DFT results

PET-OMat-S (machine-learned potential) predicts that Na4NiO4 [#12] (remark: without LO-TO splitting) has a highest phonon wavenumber at q = 0 (without LO–TO splitting) of 622 cm^-1.

PET-OMat-S (machine-learned potential) gives YLi2Ga2 [#139] (remark: without LO-TO splitting) a highest phonon wavenumber at q = 0 (without LO–TO splitting) of 458 cm^-1.

MACE-MPA-0 (machine-learned potential) gives YHfZr6Cu4 [I4mm] (remark: without LO-TO splitting) a highest phonon wavenumber at q = 0 (without LO–TO splitting) of 179 cm^-1.

HISS predicts that NbCu7 [#225] (remark: doubtful; without LO-TO splitting) has a highest phonon wavenumber at q = 0 (without LO–TO splitting) of 257 cm^-1.

DFT-LDA gives NbMnIn [#194] (remark: without LO-TO splitting) a highest phonon wavenumber at q = 0 (without LO–TO splitting) of 248 cm^-1.

MACE-MPA-0 (machine-learned potential) predicts that AlB4NP4 [#160] (remark: without LO-TO splitting) has a highest phonon wavenumber at q = 0 (without LO–TO splitting) of 796 cm^-1.

Stillinger-Weber (force field) gives Cd2Zn4Se3S3 [#1] (remark: without LO-TO splitting) a highest phonon wavenumber at q = 0 (without LO–TO splitting) of 441 cm^-1.

PET-OMat-S (machine-learned potential) predicts that NbRh6Ga [#123] (remark: without LO-TO splitting) has a highest phonon wavenumber at q = 0 (without LO–TO splitting) of 220 cm^-1.

PET-OMat-S+D3(BJ) (machine-learned potential) predicts that wurtzite InAs (remark: without LO-TO splitting) has a highest phonon wavenumber at q = 0 (without LO–TO splitting) of 209 cm^-1. When InAs (P63mc) is measured, the highest zone-centre phonon is 217.2 cm⁻¹ (nanostructure, 78 K, Raman scattering).

PET-OMat-S (machine-learned potential) predicts that Sr2IrPt [#160] (remark: without LO-TO splitting) has a highest phonon wavenumber at q = 0 (without LO–TO splitting) of 163 cm^-1.

PET-OMAD-S+D3(BJ) (machine-learned potential) predicts that AlPSiS [#156] (remark: without LO-TO splitting) has a highest phonon wavenumber at q = 0 (without LO–TO splitting) of 518 cm^-1.

PET-OMat-S+D3(BJ) (machine-learned potential) predicts that Sn6Ge5Si5 [P3m1] (remark: without LO-TO splitting) has a highest phonon wavenumber at q = 0 (without LO–TO splitting) of 426 cm^-1.

GGA-PBEsol predicts that CoPtGeSi3 [#160] (remark: without LO-TO splitting) has a highest phonon wavenumber at q = 0 (without LO–TO splitting) of 367 cm^-1.

GAM predicts that ordered Ba0.5Sr0.5Cl2 [#123] (remark: without LO-TO splitting) has a highest phonon wavenumber at q = 0 (without LO–TO splitting) of 194 cm^-1.

PET-OMat-S (machine-learned potential) gives CrSn2O6 [#136] (remark: without LO-TO splitting) a highest phonon wavenumber at q = 0 (without LO–TO splitting) of 715 cm^-1.

EAM (force field) predicts that Ta5Co4Mo [#123] (remark: without LO-TO splitting) has a highest phonon wavenumber at q = 0 (without LO–TO splitting) of 224 cm^-1.